Simulation summary

## MoO3-II [P21/m]
AM05 results
remark: doubtful: it includes the strain energy of another functional's geometry
structural energy difference relative to the Pnma form: 0.11 meV per atom

## SnGeRhVTe6, sheet, +4.8% biaxial strain in its plane
CHGNet 0.3.0 (machine-learned potential) results
energy relative to the unstrained structure: 17.02 meV per atom
average in-plane stress (tensile positive): 1.161 N/m

## scandium aluminum nitride ScAlN2 [C2/m, No. 12]
PET-OMat-S (machine-learned potential) results
enthalpy of formation: -1.5 eV/atom

## Al3As2Sb [P3m1], +0.5% biaxial strain in the (10-10) plane
r2SCAN results
calculated bandgap: 1.0 eV

## stannite-type Cu2CoSnSe4, -1.2% biaxial strain parallel to (110)
PBEsol results
lattice constant a: 5.634 Å
lattice constant c: 10.90 Å
calculated density: 5.958 g/cm3
average nearest-neighbor distance: 2.364 Å
distance from tin to the closest atom in its first coordination shell: 2.617 Å
longest Sn bond length in the first coordination shell: 2.630 Å
measured: unstrained Cu2CoSnSe4 (I-42m): a = 5.668, c = 11.315 Å (X-ray powder diffraction); unstrained Cu2CoSnSe4 (tetragonal, I-42m): density = 5.6699 g/cm³ (X-ray density)

## rutile MnF2 [P42/mnm]
PBEsol results
largest atomic spin magnetic moment: 4.478 Bohr magnetons
measured: ordered moment = 5.04 μB (rutile, single crystal, for Mn, high-energy nonresonant magnetic x-ray diffraction)

## delta-NbN
PBE results
compression modulus: 313 GPa
measured: bulk modulus = 292 GPa (single crystal, from measured single-crystal elastic constants)

## Pt3SeS5, sheet, +0.75% biaxial strain in its plane
rSCAN results
calculated bandgap: 1.9 eV

## GeSi5N8 [I-4, No. 82], -2% biaxial strain parallel to (110)
GFN1-xTB (tight binding) results
remark: doubtful
directionally averaged hole effective mass (harmonic mean): 2.466 m_e

## barium strontium hafnium oxide BaSr2Hf3O9 [P4/mmm, No. 123]
PBEsol results
me*: 0.46 m_e

## hafnium titanium oxide HfTiO4 [P-4m2, No. 115]
PBE results
mean atomic volume: 11 Å³/atom

## nickel iodide NiI2, free-standing 2D crystal
revPBE results
remark: doubtful
me*: 0.98 m_e